Computed values

YTi2N3 (I4/mmm) by DFT (r2SCAN) (remark: without LO-TO splitting) -> highest Γ-point phonon frequency 607 cm⁻¹
Co4Al5Si3 (P-43m) by PBEsol+DMFT -> calculated E_gap 0.00 eV
Sn3O4 (P21/c), +3.6% biaxial strain in the (100) plane by hybrid DFT (HSE06) -> calculated minimum vertical band gap 3.100 eV
aluminium monotelluride (AlTe) (Fm-3m), fixed GaTe cell by OFR2 -> calculated E_gap 0.00 eV
RuCoAl (Cmcm), (001) in-plane biaxial strain of -0.8% by DFT (r2SCAN) (remark: without LO-TO splitting) -> highest Γ-point phonon frequency 417 cm⁻¹
TaMo2Si2C5 (P3m1) by DFT (r2SCAN) -> average DOS within approximately ±0.2 eV of the Fermi level 0.372 states/eV per atom
ordered AuBr0.5I0.5 (P42cm) by rVV10 -> enthalpy of formation -0.28 eV atom⁻¹
NbW2Mo9 (Immm), +1.5% biaxial strain in the (010) plane by MN15-L -> average DOS within approximately ±0.4 eV of the Fermi level 0.588 states/eV per atom
ScIrPtSn (I-4m2) by hybrid DFT (HSE06) -> enthalpy of formation -0.96 eV atom⁻¹
RbKMg2As2 (P4mm), fixed RbKMg2P2 cell by MS2 -> calculated E_gap 1.92 eV
K2TaNb5O16 (P1) by SevenNet-0 (machine-learned potential) -> average volume per atom 13.8 Å³/atom
Ca2MgSi3 (R-3m) by DFT (PBEsol) -> average volume per atom 19.4 Å³/atom
Rb2TiCl4Br2 (I4/mmm) by DFT (r2SCAN) -> average volume per atom 29.6 Å³/atom
InNi2Sn (P4/mmm) by PET-OMat-S (machine-learned potential) -> min. optical phonon freq. at Γ (imag. as negative) 39.29 cm⁻¹
SrCu4P2 (R-3m) by HISS -> average volume per atom 15.9 Å³/atom
ordered Cd0.4Zn0.6Te (I-4m2) by BLYP -> hole effective mass (harmonic mean over directions) 0.164 m_0
ordered Cd0.2Hg0.8Te (I-4) by B1WC -> calculated minimum vertical band gap 0.353 eV [measured: Cd0.2Hg0.8Te (alloy, F-43m): band gap = 0.15 eV (295 K, standard empirical value)]
AgCuHgSnS4 (I-4), (100) in-plane biaxial strain of +1.5% by DFT (PBEsol) (remark: without LO-TO splitting) -> highest Γ-point phonon frequency 325 cm⁻¹
MgLa2 (Cmcm), (001) in-plane biaxial strain of +0.5% by hybrid DFT (HSE06) -> average volume per atom 34.7 Å³/atom
BeIn2SnAs2P2 (C2), P = 3 GPa by HISS+SOC -> average volume per atom 22.6 Å³/atom
Be2ZnHgS4 (P-42m), +0.5% biaxial strain in the (001) plane by DFT (r2SCAN) -> min. optical phonon freq. at Γ (imag. as negative) 66.91 cm⁻¹, orientationally averaged electronic relative permittivity εr,∞ 5.894, long-wavelength index of refraction (isotropic average) 2.428, birefringence Δn (ne − no) 0.056
RbAuH2I4 (I222), on the lattice of RbAgH2I4 by hybrid DFT (HSE06) -> calculated E_gap 3.20 eV
Cs4ZnP2 (R-3m) by DFT (PBEsol) (remark: doubtful) -> orientationally averaged electronic relative permittivity εr,∞ 5.306, long-wavelength index of refraction (isotropic average) 2.304
CaCd2ZnSe4 (R3m), at 4 GPa by PET-MAD-S 1.6 (machine-learned potential) (remark: without LO-TO splitting) -> highest Γ-point phonon frequency 285 cm⁻¹